Crystal & Space group & Case & Method & Remark & Result & experiment \\
\hline
LaOBiS2 & - & sheet & PBEsol+D3(BJ) & - & ionization potential 5.32 eV & - \\
Hf$_{2}$GeSiO$_{8}$ & I$\bar{4}$, tetragonal & neutral Si-on-Hf antisite defect (site 2 of 2), 24-atom cell, from the pure elements & PET-OMat-S (machine-learned potential) & - & formation energy 6.79 eV & - \\
(11$\bar{2}$0) ZnSiCS surface & R3m, rhombohedral & 6.6 Å film & PBE+D3(BJ) & - & ionization potential 4.87 eV & - \\
CdHgSTe & P3m1, trigonal & - & DFT-PBEsol & - & formation energy -0.25 eV per atom & - \\
(010) Ge$_{5}$STe$_{4}$ surface & Cm, monoclinic & 4.1 Å film & HSE06@PBE & doubtful & calculated smallest direct gap 0.909 eV & - \\
ScTlS2 & P63/mmc & Hg substituting for Tl, 1 in 8 & rev-vdW-DF2 & doubtful: it includes the strain energy of another functional's geometry & substitution energy 1.17 eV & - \\
Na3In2CoO6 & C2/m & (010) surface, 9.4 Å film & DFT-r2SCAN & - & mean distance to the nearest neighbour 2.083 Å; distance between the film's outermost nuclei 7.763 Å; shortest distance between two atoms 1.938 Å & - \\
Al$_{2}$InGaTeSe$_{3}$ & Cm, monoclinic & nanosheet, 1 layer & PBE+D3(BJ) & doubtful & electron affinity 3.91 eV & - \\
Al$_{3}$As$_{2}$Sb & P3m1, trigonal & Sn-for-Sb substitution, 1 in 4 & MACE-MPA-0+D3(BJ) (machine-learned potential) & - & substitution energy 0.79 eV & - \\
(010) Ge$_{2}$NPO surface & Cc, monoclinic & 6.2 Å film & DFT-PBEsol & - & ionization potential 5.67 eV & - \\
InGaN2 & R3m & Sn substituting for In, 1 in 7 & DFT-PBE & doubtful: it includes the strain energy of another functional's geometry & substitution energy 0.64 eV & - \\
Ge$_{5}$Si & R3, rhombohedral & neutral Ge vacancy defect (site 5 of 6), 24-atom cell, Si-rich & SCAN & doubtful: it includes the strain energy of another functional's geometry & formation energy 3.16 eV & - \\
Cr2AlB2 & Cmmm & Cd substituting for Al, under +1% of biaxial strain in the (100) plane (on the ordered crystal's own axes), 1 in 5 & DFT-r2SCAN & doubtful: it includes the strain energy of another functional's geometry & substitution energy 2.64 eV & - \\
Pt2SSe3 & Pm & - & rev-vdW-DF2 & - & mean spacing of the layers 4.962 Å & - \\
(100) ZrMoIr$_{2}$Si$_{2}$ surface & Pmn2$_{1}$, orthorhombic & 7.6 Å film & DFT-r2SCAN & - & surface energy 2.72 J/m² & - \\
AsP & - & neutral As-on-P antisite (site 3 of 3) in a sheet, 36-atom cell, P-rich & DFT (LDA) & - & formation energy -0.28 eV & - \\
(110) alpha-CuInSe$_{2}$ surface & - & 8.3 Å film & HSEsol & - & calculated smallest direct gap 1.429 eV & bulk CuInSe2 (tetragonal, I-42d): band gap 1.01 eV (direct) \\
Cu$_{3}$In$_{2}$AlO$_{6}$ & C2/m, monoclinic & - & DFT-PBEsol & - & shear modulus (Hill average) 46.72 GPa; Young's modulus (Hill average) 126.7 GPa; Poisson's ratio (Hill average) 0.356; longitudinal speed of sound in a polycrystal 5.863 km/s; transverse speed of sound in a polycrystal 2.775 km/s & - \\
(010) Ge$_{2}$Sb$_{2}$Te$_{5}$ surface & Cm, monoclinic & 12.0 Å film & WC & doubtful: it includes the strain energy of another functional's geometry & surface energy 0.27 J/m² & - \\
MoB$_{2}$ & P6$_{3}$/mmc, hexagonal & - & PET-OMAD-S (machine-learned potential) & - & volume 9.3 Å³ per atom & MoB2 (P6/mmm): volume 8.36 Å³/atom (diffraction) \\
GeSiO$_{4}$ & P2$_{1}$/c, monoclinic & - & DFT-r2SCAN & - & formation energy -2.33 eV per atom & - \\
CuAu-ordered GaAlAs$_{2}$ & - & - & DFT (LDA) & - & volume 22.4 Å³ per atom & - \\
Ta$_{2}$Mo$_{2}$SSe$_{7}$ & P3m1, trigonal & neutral Mo vacancy defect (site 1 of 2), 36-atom cell & PBE+D3(BJ) & - & density of states within about 0.4 eV of the Fermi level 0.631 states/eV per atom & - \\
(11$\bar{2}$0) wurtzite InAs surface & - & 8.7 Å film & DFT (LDA) & - & calculated band gap 0.91 eV & InAs (wurtzite, P63mc): band gap 0.48 eV (nanostructure, 10 K, polarized photocurrent spectroscopy) \\